PBE+D3(BJ) predicts that W2SeTe3 (space group P3m1) (at 2 GPa) has a lattice constant a of 3.414 Å, a lattice constant c of 13.24 Å, a density of 10.30 g/cm³, a mean distance to the nearest neighbour of 2.656 Å, a shortest distance from Te to its first shell of neighbours of 2.705 Å and a longest distance from Te to its first shell of neighbours of 2.715 Å. PBE predicts that AuLiTe (space group Fddd, no. 70) has a calculated band gap of 1.26 eV. HSE06@PBE predicts that HfIn₂SrO₆ (space group R32, no. 155) (P = 12 GPa) has a calculated band gap of 4.16 eV. PBEsol gives Zr₂N₂O (space group I4/mmm, no. 139) a volume of 17.6 Å³/atom. r2SCAN predicts that MnAl₂ (space group Fm3̄m, no. 225) has a bulk modulus of 79 GPa. r2SCAN+D3(BJ) predicts that ReMoW₂S₈ (space group P6̄m2, no. 187) (P = 2 GPa) has a lattice constant a of 3.158 Å, a lattice constant c of 23.96 Å, a density of 7.273 g/cm³, a mean distance to the nearest neighbour of 2.394 Å, a shortest distance from W to its first shell of neighbours of 2.400 Å and a longest distance from W to its first shell of neighbours of 2.401 Å. In experiments on unstrained ZnSe (zinc blende, F-43m), the highest zone-centre phonon is 205 cm⁻¹ (powder, 300 K, Raman scattering). PET-OMAD-S (machine-learned potential) predicts that hexagonal ZnSe (+2.4% equibiaxial strain in (101̄0)) (remark: without LO-TO splitting) has a highest zone-center phonon of 202 cm-1. PBEsol predicts that BiMnO3 (space group R3) (remark: not the ground state) has a volume of 11.9 Å³/atom. LDA predicts that B2 AlCo (space group Pm3̄m, no. 221) (+0.5% equibiaxial strain in (001)) has a lowest optical phonon at the zone centre (negative if imaginary) of 341.9 cm⁻¹. PBE gives NiCoC₂O₆ (space group R3̄, no. 148) (-1.6% equibiaxial strain in (101̄0)) a volume of 9.2 Å³/atom. PBE+D4+U predicts that AlCuCl₄ (space group Cmmm, no. 65) has an electron effective mass of 0.40 m_e. PBEsol gives L10-ordered GaMn a density of states within about 0.2 eV of the Fermi level of 0.463 states/eV per atom, a mean Fermi velocity of 5.070 10⁵ m/s, a spin polarisation near the Fermi level of -25.92 % and a largest spin moment on one atom of 2.426 μB. PBE+D3(BJ) gives W₃NbS₃Se₅ (space group Pm, no. 6) (+1.2% equibiaxial strain in (001)) a volume of 19.6 Å³/atom. PBEsol predicts that CdHgSSe (space group R3m) (-3% biaxial strain in the (0001) plane, other dimensions held) (remark: without LO-TO splitting) has a highest zone-center phonon of 283 cm-1. PBE gives Pt₃MgCaO₈ (space group R3m, no. 160) a calculated band gap of 1.41 eV. PBE gives TiNbO₄ (space group P2₁/c, no. 14) (remark: doubtful: it includes the strain energy of another functional's geometry) a formation energy of -2.74 eV/atom.